Crystal	Symmetry	System	Functional	Remark	Result	measured
ZnHgMg2Se3S	Cm, No. 8	1.5 GPa	HSE06 hybrid DFT	-	volume per atom 24.6 Å³/atom	-
Mg2Cd2S3Se	P4/mmm	-	MACE-MPA-0 (machine-learned potential)	-	frequency of the lowest Γ-point optical mode (negative values denote imaginary frequencies) 44.27 cm-1	-
BaMoSe4	I41/a	-	optPBE-vdW	-	hole effective mass (harmonic mean over directions) 1.012 m_0	-
PtCo7	Fm-3m, No. 225	+3% biaxial strain parallel to (001)	PET-OMat-S (machine-learned potential)	-	strain energy per atom 13.52 meV per atom; average in-plane stress (σ_xx + σ_yy)/2 (tensile > 0) 5.900 GPa	-
VCuAl	P4/nmm	-	DFT (PBEsol)	-	volume per atom 13.1 Å³/atom	-
AlKS2	C2, No. 5	-	HSE06 hybrid DFT	-	calculated direct band gap 4.438 eV	-
BiFeO3	P4mm	+1.2% uniaxial strain along [110]	PBEsol+DMFT	-	calculated energy gap 1.83 eV	-
Cu3IrSc4	I4/mmm, No. 139	I4/mmm ordering, 50% unlike pairs	HSE06 hybrid DFT	doubtful: it includes the strain energy of another functional's geometry	energy per atom referenced to the P4/mmm atomic arrangement -13.74 meV per atom	-
Ni3PtCo2	R-3m, No. 166	-	EAM (force field)	-	elastic stiffness c44 63.10 GPa; Poisson's ratio (Hill) 0.346; polycrystalline longitudinal sound velocity 4.942 km/s; S-wave velocity of the polycrystalline material 2.401 km/s; Debye temperature from elastic constants 357.7 K	-
Ag4TeSeS6	P1, No. 1	-	LAK	-	lowest photon energy hν with α ≥ 10 μm⁻¹ 2.194 eV; reflectivity at 589 nm 30.27 %; index of refraction at 589 nm 3.416; Im(ñ) at 589 nm 0.307; index of refraction at 193 nm 2.100; Im(ñ) at 193 nm 1.264	-
NiFe4Mn4	I4/mmm, No. 139	-	DFT (PBEsol)	-	density of states within about 0.2 eV of the Fermi energy 1.326 states/eV per atom; spin polarisation near the Fermi level -2.80 %; maximum atom-resolved spin moment 2.027 Bohr magnetons	-
Pd2Ni7	P-31m, No. 162	-	MACE-MPA-0 (machine-learned potential)	-	heat of formation 0.06 eV atom⁻¹	-
Al2Ti6O	P-3m1, No. 164	-	vdW-DF-cx	doubtful: the cell is unstable against strain in DFT	elastic stiffness c11 161.8 GPa; elastic stiffness c12 177.4 GPa; elastic stiffness c13 71.37 GPa; elastic stiffness c33 276.7 GPa; elastic stiffness c44 53.96 GPa	-
Sn2V2S3Se5	P3m1, No. 156	FM state	MGGAC	-	net spin moment 0.18 Bohr magnetons per atom	-
In4Te2SeS	R3m	+2.25% biaxial strain in the (0001) plane	PET-OMat-S+D3(BJ) (machine-learned potential)	-	volume per atom 32.1 Å³/atom	-
Sr2NiPd	P63/mmc	-	HSE06 hybrid DFT	-	net spin moment 0.08 Bohr magnetons per atom	-
CoPt7	Fm-3m	+2% biaxial strain in the (001) plane	SevenNet-0 (machine-learned potential)	-	volume per atom 15.4 Å³/atom	-
AlZn2CuTe4	Aem2, No. 39	-	SevenNet-0 (machine-learned potential)	-	shear modulus (VRH average) 16.47 GPa; aggregate Young's modulus Y (VRH) 44.26 GPa; max. Γ phonon freq. (computed cell) 305.7 cm-1; energy per atom referenced to the I-42m atomic arrangement 9.738 meV per atom; Poisson's ratio (Hill) 0.343; polycrystalline longitudinal sound velocity 3.617 km/s	-
alpha-rhombohedral boron	-	-	DFT (PBEsol)	-	volume per atom 7.1 Å³/atom	volume 7.32 Å³/atom (diffraction)
Ga3AsSeS2	Cm	-	HSE06 hybrid DFT	-	calculated direct band gap 0.812 eV	-
Zn6NbMn	P4/mmm, No. 123	-	DFT (PBEsol)	-	S-wave velocity of the polycrystalline material 2.985 km/s; Debye temperature from elastic constants 412.2 K	-
MoTi4Se8	C2/m, No. 12	-	PET-OMat-S (machine-learned potential)	without LO-TO splitting	maximum zone-center phonon frequency (no LO-TO splitting) 307 cm-1	-
Bi2Cu4CoAu5	Cm, No. 8	-	r2SCAN meta-GGA	not the ground state	density of states within about 0.4 eV of the Fermi energy 0.340 states/eV per atom; spin polarisation near the Fermi level -8.81 %; maximum atom-resolved spin moment 1.978 Bohr magnetons	-
AlRhIrMg	F-43m, No. 216	+1% biaxial strain parallel to (001)	PET-OMat-S (machine-learned potential)	-	strain energy per atom 2.647 meV per atom; average in-plane stress (σ_xx + σ_yy)/2 (tensile > 0) 3.005 GPa	-
NbCu4	I4/m	-	PET-OMat-S (machine-learned potential)	-	heat of formation 0.13 eV atom⁻¹	-
Ti2ZrBa3O9	Amm2, No. 38	-0.5% biaxial strain parallel to (001)	DFT (PBEsol)	-	volume per atom 13.1 Å³/atom	-
InSbTe3	Cmm2	-	vdW-DF-C09	doubtful: it includes the strain energy of another functional's geometry	energy per atom referenced to the Cmc21 atomic arrangement 21.11 meV per atom	-
Sc4Ag4Te7Se	R3m	on the lattice of Sc4In4Te7Se	r²SCANh	-	calculated direct band gap 1.086 eV	-
Cd4Mg3ZnS2Te6	Cm	+4.5% shear strain between [010] and [100]	r2SCAN meta-GGA	-	electron band mass 0.16 m_0	-
Sn2AgNi3Sb	Cm, No. 8	-	MACE-MPA-0 (machine-learned potential)	-	heat of formation -0.11 eV atom⁻¹	-
VTaSi6C8	Pm, No. 6	uniaxial strain ε = -3% along [100]	r2SCAN meta-GGA	-	longest Ta–neighbour distance in the first coordination sphere 2.105 Å; average lateral strain 0.563 %	-
WNbS3Se	R3m, No. 160	-	vdW-DF2	-	density of states within about 0.2 eV of the Fermi energy 0.493 states/eV per atom	-